Computed values

At the r2SCAN level, KRhS2 [P-3m1, #164] shows a theoretical density of 4.229 g/cm3, an average nearest-neighbor distance of 2.595 Å, a lattice parameter a of 3.657 Å, a c of 6.988 Å and an average K-site bond length (8 nearest neighbors) of 3.229 Å. At the HSE06 level, Cu2ZnGeTe2S2 [Fmm2, #42] shows a formation energy per atom of -0.38 eV per atom. According to PBEsol, cesium hexafluoroarsenate [R-3m, #166] has a Θ_D (elastic) of 141.9 K. According to PBEsol, MgCu4P2 [P42/mnm, #136] (-2.4% biaxial (001) strain at constant perpendicular cell length) (remark: without LO-TO splitting) has an ω_max(Γ) of 400 cm^-1. At the PBEsol level, NbNi2 [Immm, #71] (remark: without LO-TO splitting) shows an ω_max(Γ) of 243 cm^-1. According to PBEsol+DMFT, VMnF6 [R-3] (remark: not the ground state) has a highest long-lived on-site d-electron moment in the paramagnetic (PM) phase of 4.891 μB and a largest equal-time local magnetic moment of any d shell of 4.902 μB. At the PET-OMat-S (machine-learned potential) level, La6CuAuGa4 [I4/mmm, #139] shows a formation energy per atom of -0.53 eV per atom. At the r2SCAN level, Ir10NiPt [I4/mmm, #139] shows an atomic volume of 14.0 Å³ per atom. According to PBEsol, NbVPd2 [P4/mmm, #123] (constrained to the TaNbPd2 lattice) (remark: without LO-TO splitting) has an ω_max(Γ) of 208 cm^-1. According to PBEsol, Ca8CoPt [Fm-3m, #225] has an isotropic aggregate V_S of 2.373 km/s and a Θ_D (elastic) of 243.8 K. At the r2SCAN level, potassium tantalate [Pm-3m, #221] (remark: without LO-TO splitting) shows an ω_max(Γ) of 531 cm^-1. In the lab, it shows a highest zone-centre phonon of 546 cm⁻¹ (single crystal, 300 K, hyper-Raman scattering). According to r2SCAN0, cesium nitrate [Pmmn, #59] has a calculated VBM–CBM gap of 6.34 eV. At the PBEsol level, PtPdCu2 [Fm-3m, #225] shows an elastic constant C44 of 109.2 GPa and a Poisson's ratio from the Hill-averaged bulk and shear moduli of 0.409. According to rev-vdW-DF2, TaNbInC [P-3m1, #164] has a formation energy per atom of -0.47 eV per atom. According to r2SCAN, Pb3Si2 [R-3m, #166] (remark: without LO-TO splitting) has an ω_max(Γ) of 423 cm^-1. According to PBEsol0+SOC, cubic double perovskite Ba2ScTaO6 has a calculated VBM–CBM gap of 5.32 eV. Measurements on it find a band gap of 4.66 eV (powder, diffuse reflectance). At the r2SCAN level, MgHfBi [P4/nmm] shows a lowest optical phonon frequency at Γ (imaginary shown as negative) of 67.78 cm^-1. According to PET-OMat-S (machine-learned potential), V2Nb2CN3 [Pmm2, #25] has a bulk modulus B of 318 GPa. According to r2SCAN+SOC, InHgBi2As2 [Pm, #6] has an atomic volume of 27.2 Å³ per atom. According to PBEsol, TiFe5 [Cmmm, #65] (remark: doubtful: it relaxed to a cell whose proportions differ from the given one's by over 8%) has a magnetic moment per atom of 1.55 Bohr magnetons per atom. According to PBEsol, Ga4In2N2Sb3As [P1, #1] has an atomic volume of 22.3 Å³ per atom. According to vdW-DF2, HfCoGe2 [P4/nmm, #129] (+4.5% biaxial (110) strain at constant perpendicular cell length) has a DOS within ~0.2 eV of E_F of 0.585 states/eV per atom. According to r2SCAN, BaLa2Pt3Sn3 [R32] has a formation energy per atom of -0.98 eV per atom. At the SG4 level, CaAuPdGe2 [I-4m2, #119] shows an atomic volume of 19.2 Å³ per atom.